Calculated properties

When TmPO4 (space group I41/amd) is calculated with DFT-PBEsol (remark: 4f levels left out), the calculated minimum direct band gap is 6.10 eV.
We ran LAK on mixed-valence perovskite CsAuCl₃ (on the r2SCAN+rVV10 structure) and found that its calculated minimum direct band gap is 0.61 eV.
Experimentally, ZnGa2Se4 (I-4) has a band gap of 2.2 eV (defect chalcopyrite, 298 K, approximate). When defect chalcopyrite ZnGa2Se4 (space group I-4) is calculated with HSE06+D3, the calculated minimum direct band gap is 2.65 eV.
In the lab, Y3Fe5O12 (Ia-3d) shows a band gap of 3.0 eV. We ran DFT-HSE06 on yttrium iron garnet (Y₃Fe₅O₁₂) and found that its calculated minimum direct band gap is 3.35 eV.
We ran r2SCAN0 on Cd₄As₂Br₃ (space group Pa3̄) and found that its calculated minimum direct band gap is 2.75 eV.
In the lab, In4Te3 (Pnnm) shows a band gap of 0.48 eV (In4Se3 type, orthorhombic, direct). When In₄Te₃ (space group Pnnm) (on the r2SCAN+rVV10 structure) is calculated with DD-r2SCANH, the calculated minimum direct band gap is 0.52 eV.
When iridarsenite (IrAs₂) (space group P2₁/c) is calculated with DFT-r2SCAN, the calculated minimum direct band gap is 1.20 eV.
We ran DFT-HSE06 on Tl₂BiP₂S₇ (space group C2/c) and found that its calculated minimum direct band gap is 3.03 eV.
When KNb₃O₈ (space group Cmcm) (on the r2SCAN structure) is calculated with an optimally tuned hybrid with spin-orbit coupling, the calculated minimum direct band gap is 5.07 eV.
As measured, Ba2BiFeS5 (Pnma) has a band gap of 1.28 eV (orthorhombic Pnma, powder, UV-vis-NIR absorption). When Ba2BiFeS5 (space group Pnma) is calculated with r2SCANh, the calculated minimum direct band gap is 2.21 eV.
Experimentally, Ag2GeS3 (Cmc21) has a smallest direct gap of 2.13 eV (powder, UV-vis diffuse reflectance). When Ag₂GeS₃ (space group Cmc2₁) (on the r2SCAN structure) is calculated with HSE06 with spin-orbit coupling, the calculated minimum direct band gap is 1.78 eV.
In experiments on Tl2TeBr6 (P4/mnc), the optical gap is 2.06 eV (optical). We ran HSE06 with spin-orbit coupling on Tl₂TeBr₆ (space group P4/mnc) (on the r2SCAN+rVV10 structure) and found that its calculated minimum direct band gap is 2.60 eV.
Experiment gives LiInS2 (Pna21) a band gap of 3.56 eV (298 K). We ran HISS on beta-NaFeO2-type LiInS₂ (on the r2SCAN structure) and found that its calculated minimum direct band gap is 3.81 eV.
In the lab, Mg2SiO4 (Pnma) shows an optical gap of 8.4 eV (optical absorption and reflectivity). We ran an optimally tuned hybrid on forsterite (Mg₂SiO₄) (space group Pnma) (on the r2SCAN structure) and found that its calculated minimum direct band gap is 8.65 eV.
When calcite-type GaBO₃ is calculated with r2SCAN0, the calculated minimum direct band gap is 7.82 eV.
As measured, Li2ZrO3 (C2/c) has a smallest direct gap of 5.5 eV (powder, UV-vis diffuse reflectance). We ran r2SCANh on monoclinic Li2ZrO3 (space group C2/c) and found that its calculated minimum direct band gap is 5.39 eV.
When Ca12Al14O33 (C12A7 cage structure, I-43d) is measured, the optical gap is 5.0 eV (approximate value). When Ca₁₂Al₁₄O₃₃ (space group I4̄) (on the r2SCAN structure) is calculated with LC-ωPBE, the calculated minimum direct band gap is 8.43 eV.
We ran PBE0 on half-Heusler LiZnP (on the r2SCAN structure) and found that its calculated minimum direct band gap is 3.22 eV.
When KIn(TeO₃)₂ (space group Pnma) (on the r2SCAN structure) is calculated with G0W0 from PBE, the calculated minimum direct band gap is 4.79 eV.
When PbB₄O₇ (space group Pmn2₁) is calculated with AM05, the calculated minimum direct band gap is 4.87 eV.
We ran GLLB-SC on CuMnO₂ (space group C2/m) (on the r2SCAN+U structure) and found that its calculated minimum direct band gap is 0.98 eV.
Experimentally, Na2Ti6O13 (C2/m) has a band gap of 3.5 eV (powder). When Na2Ti6O13 (space group C2/m) (on the r2SCAN structure) is calculated with an optimally tuned hybrid, the calculated minimum direct band gap is 5.12 eV.
In the lab, CeO2 (Fm-3m) shows a smallest direct gap of 3.27 eV (cubic fluorite, powder, UV-vis absorption). We ran DD-RSH-CAM with spin-orbit coupling on cubic CeO₂ (on the r2SCAN structure) and found that its calculated minimum direct band gap is 5.07 eV.
Experiment gives Bi4GeTe7 (P-3m1) a band gap of 0.21 eV (electrical resistivity). We ran HISS on Bi₄GeTe₇ (space group P3̄m1) (on the r2SCAN+rVV10 structure) and found that its calculated minimum direct band gap is 1.10 eV.
When spinel FeCr₂S₄ is calculated with B3LYP, the calculated minimum direct band gap is 2.43 eV.
In experiments on KSb5S8 (Pc), the optical gap is 1.82 eV (crystalline). We ran PBE0 on KSb₅S₈ (space group Pc) (on the r2SCAN+rVV10 structure) and found that its calculated minimum direct band gap is 2.86 eV.
We ran B3LYP on anosovite-type Ta₃N₅ (on the r2SCAN structure) and found that its calculated minimum direct band gap is 2.84 eV.
When KSb (P21/c) is measured, the band gap is 0.9 eV. We ran G0W0 from PBE on KSb (space group P2₁/c) (on the r2SCAN+rVV10 structure) and found that its calculated minimum direct band gap is 1.39 eV.
Experimentally, PbCl2 (Pnma) has a band gap of 4.86 eV (orthorhombic, 5 K, from n=1 and n=2 excitons, assumed hydrogenic, exciton series). We ran PBE0 on cotunnite (PbCl₂) and found that its calculated minimum direct band gap is 5.67 eV.
We ran G0W0 from r2SCAN on Ba₂BiInSe₅ (space group Cmc2₁) (on the r2SCAN+rVV10 structure) and found that its calculated minimum direct band gap is 2.37 eV.
In experiments on Ba2YGaTe5 (Cmc21), the band gap is 1.08 eV (powder, diffuse reflectance). We ran HSEsol on Ba₂YGaTe₅ (space group Cmc2₁) and found that its calculated minimum direct band gap is 1.03 eV.
We ran PBE0 on ZnWO₄ (space group P2/c) (on the r2SCAN structure) and found that its calculated minimum direct band gap is 5.19 eV.